* BeZn4S5 [R3m]: DFT (r2SCAN) orientationally averaged effective hole mass (harmonic average) 0.457 m_0
* fluorite-type AuIn2: PBEsol+SOC average DOS within approximately ±0.2 eV of the Fermi level 0.351 states/eV per atom, average Fermi velocity 11.07 10⁵ m/s
* In6GaPAs6 [R3m]: r2SCAN+D3(BJ)-ATM enthalpy of formation -0.36 eV atom⁻¹
* Nb4Si3GeS4 [I-42m]: r2SCAN+D3(BJ) enthalpy of formation -0.84 eV atom⁻¹
* BaZnOS [P3m1]: PET-MAD-S 1.6 (machine-learned potential) lowest optical-branch frequency at the BZ center (negative for an imaginary mode) 84.17 1/cm, lattice thermal conductivity (κ_xx + κ_yy + κ_zz)/3 at 300 K 3.317 W/(m·K), κ_L (⊥ c, 300 K) 3.265 W/(m·K), c-axis κ_lat at 300 K 3.421 W/(m·K), average lattice thermal conductivity of the isotopically pure crystal at 300 K 3.335 W/(m·K)
* TiNb2Al9 [Fmmm]: DFT (PBEsol) polycrystalline P-wave velocity 7.926 km/s, aggregate shear-wave velocity V_S 4.966 km/s, elastic Debye temperature θ_D 651.2 K
* SeO2 [C2/c]: optPBE-vdW computed E_g (direct) 3.155 eV
* CuGaSe2 [P63/mmc]: DFT (PBEsol) average DOS within approximately ±0.2 eV of the Fermi level 0.086 states/eV per atom, arithmetic mean of the Voigt and Reuss shear moduli 12.15 GPa, Young's modulus (Voigt–Reuss–Hill average) 34.14 GPa, C11 70.73 GPa, C12 37.06 GPa, C13 39.07 GPa
* MgBeGe2P4 [I-4], -3.6% biaxial strain in the (001) plane, other dimensions held: rSCAN strain-induced change in total energy 31.49 meV/atom, half-trace of the in-plane stress tensor (compression negative) -7.578 GPa
* L12 ZrAl3 [Pm-3m]: HISS+SOC (remark: doubtful: the k-mesh, or the interpolation on it, may be too coarse) average DOS within approximately ±0.2 eV of the Fermi level 0.442 states/eV per atom, average Fermi velocity 7.447 10⁵ m/s
* CuSiS3 [C2/m]: rVV10 (remark: without LO-TO splitting) top zone-centre optical mode 543 1/cm
* CdGePBi [I212121]: DFT-LDA volume 26.6 Å³/atom
* HgPbS2 [P-4m2]: N12 computed band gap 0.69 eV
* PtNiO4 [C2/m]: r2SCAN+D3(BJ) computed band gap 0.57 eV
* post-perovskite MgGeO3 [Cmcm]: DFT-LDA volume 9.0 Å³/atom; vs measured: MgGeO3 (C2/c): volume = 10.88 Å³/atom (293 K, diffraction)
* CsK2LaI6 [R3]: SevenNet-0 (machine-learned potential) incompressibility 7 GPa